Mo6Co7 [R-3m]; DFT-r2SCAN; enthalpy of formation 0.08 eV/atom
SrMnCuAs₂ [I4̄m2]; DFT-r2SCAN; magnetic moment 0.80 μ_B/atom
KFeI₄ [P4/nbm]; r2SCAN+rVV10; volume per atom 41.1 Å³ per atom
Li₁₀Zn₂O₇ [Amm2]; DFT-r2SCAN; enthalpy of formation -1.85 eV/atom
Na2LuAuCl6 [P21/c]; DFT-HSE06; computed electronic band gap 5.12 eV
Zn₃(SO₄)₂(TeO₃) [P1]; DFT-HSE06; computed direct gap Eg^dir 5.81 eV
HgAu₂(CN)₄ [C2/m]; r2SCAN+rVV10; D_calc 6.09 g/cm3; energy above the convex hull of competing phases 521 meV/atom; cohesive energy (E_coh) 4.81 eV/atom
Li₃TaO₄ [Pmn2₁]; DFT-HSE06; volume per atom 11.3 Å³ per atom; vs expt.: Li3TaO4 (C2/c): volume = 9.43 Å³/atom (293 K, diffraction)
Sc₂CI [P6₃/mmc]; DFT-r2SCAN; magnetic moment 0.00 μ_B/atom
PbHfO₃ [Pna2₁]; DFT-PBE; enthalpy of formation -2.50 eV/atom
Ba2LaVO6 [Cmc21], no spin; DFT-r2SCAN; D_calc 5.06 g/cm3; cohesive energy (E_coh) 6.18 eV/atom
Na2MnFeO4 [P2/c]; DFT-r2SCAN (remark: the magnetic order is undecided); largest local moment 3.84 Bohr magnetons; volume magnetization μ0M 0.00 T; energy of the lowest non-ferromagnetic order relative to the ferromagnetic state -82 meV per magnetic atom
W2ReB2 [P4/mbm], no spin; DFT-r2SCAN; volume per atom 11.2 Å³ per atom
KPt2AlO6 [P-31m]; r2SCAN+rVV10; magnetic moment 0.00 μ_B/atom
Ta₄V₈H₅ [P6̄m2]; DFT-r2SCAN; magnetic moment 0.00 μ_B/atom
Fe₃S₂Br₅ [Imm2]; r2SCAN+U+rVV10; volume per atom 30.3 Å³ per atom
Na₂Mn₃F₈ [R3̄m]; DFT-PBE; enthalpy of formation -2.44 eV/atom
Cs₂LiAlH₆ [P3̄m1]; DFT-r2SCAN; magnetic moment 0.00 μ_B/atom
Rb₂PdCl₄ [I4/mmm]; r2SCAN+rVV10; magnetic moment 0.03 μ_B/atom
Li₂ScInBr₆ [C2/m]; r2SCAN+rVV10; volume per atom 26.5 Å³ per atom
BaZnOTe [Cmcm]; DFT-HSE06; computed electronic band gap 2.47 eV
Sr₂MnIrO₆ [Cmc2₁]; DFT-r2SCAN; magnetic moment 0.20 μ_B/atom
Cr₂CN [P6̄m2]; DFT-PBE; D_calc 6.64 g/cm3; energy above the convex hull of competing phases -19 meV/atom; cohesive energy (E_coh) 5.67 eV/atom; density of states at the Fermi energy 0.63 per eV per atom
Cs₂CN₂ [C2/m]; DFT-PBE; magnetic moment 0.00 μ_B/atom